DFT results

KSr2HfTi2ON5 (P4/nmm) by r²SCAN => volume 15.3 Å³/atom
CdTiO3 (Pnma) by r2SCAN+U => volume 11.0 Å³/atom [measured: CdTiO3 (Pna21): volume = 11.03 Å³/atom (diffraction)]
LiGdHg7Zn7Se8S8 (Cm), (010) surface by r2SCAN+rVV10 => surface energy σ 0.45 J m-2
Hf3ZrC4 (Pm-3m) by PBEsol => net spin moment 0.00 Bohr magnetons per atom
Mg4Rh7As6 (Im-3m), interstitial He atom by r²SCAN => M_tot(host cell + one He atom) − M_tot(host cell) 0.00 μB
Lu5Bi3S12 (C2) by r2SCAN+rVV10 => K0 50 GPa
CuAl2O3(OH) (P2_1/m) by r2SCAN+D4 => volume 8.8 Å³/atom
ScHf3TaC5 (R-3m) by r²SCAN => net spin moment 0.00 Bohr magnetons per atom